Calculated properties

crystal; symmetry; system; functional; remark; result; observed
Ga₃AlIn₂N₆; #157; -; SevenNet-l3i5 (machine-learned potential); -; "longitudinal wave velocity of the polycrystalline aggregate 6.598 km s⁻¹; shear sound speed (polycrystalline) 3.584 km s⁻¹; Debye temperature Θ_D from the average sound velocity 508.2 K"; -
tetragonal WSi₂; #139; (110)-oriented surface, 13.6 Å thick film; DFT-PBEsol; -; theoretical band-gap energy 0.00 eV; WSi2 (hexagonal, P6222): band gap = 0.4 eV (film, from temperature dependence of resistivity, resistivity versus temperature)
CdZnSeTe; #8; neutral selenium vacancy defect (next to 3 Cd and 1 Zn), 24 atoms/cell; DFT-r2SCAN; -; "mean radial displacement of the defect's first coordination shell (positive outward) -0.213 angstrom; maximum atomic displacement in the host lattice 0.928 angstrom"; -
PtSe₂; #12; -; PBE+D3(BJ); -; "DOS within ~0.4 eV of E_F 0.257 states/eV per atom; free-carrier plasma energy averaged over all directions 2.888 eV; ρ_0λ averaged over transport directions 28.57 10⁻¹⁶ Ω m²"; PtSe2 (P-3m1): plasma energy = 1.09 eV (in the basal plane, at 10 K, from infrared reflectivity, on a single crystal)
TiRuO₄; #109; (110)-oriented surface, 6.9 Å thick film; DFT-PBEsol; -; surface energy γ 1.39 J/m2; -
In₅GaTe₃Se₃; #8; 2D sheet, 2 ML; r2SCAN+D3(BJ); -; "mean NN distance 2.637 angstrom; vertical height h between the lowest and highest atoms 14.31 angstrom; average layer-to-layer distance 8.698 angstrom"; -
WMoO6; Pm; -; vdW-DF-C09; doubtful; conduction-band effective mass 0.72 m₀; -
Li₂MgZrO₄; #119; (100)-oriented surface, 10.5 Å thick film; optB86b-vdW; doubtful: it includes the strain energy of another functional's geometry; surface energy γ 1.13 J/m2; -
ZrGeO₄; #65; (010)-oriented surface, 16.9 Å thick film; DFT-r2SCAN; -; E_vac − E_CBM 5.87 eV; -
Mg₂PCl; #187; (112̄0)-oriented surface, 4.5 Å thick film; DFT (LDA); -; ionisation energy 5.54 eV; -
BeOs₂Si; -; thin film exposing the (110) face, thickness: approx. 8 Å, indexing: ordered cell; DFT-PBEsol; -; vacuum work function 5.07 eV; -
MnFe₆; #12; -; DFT-PBEsol; doubtful: it includes the strain energy of another functional's geometry; formation energy from the elements 0.05 eV per atom; -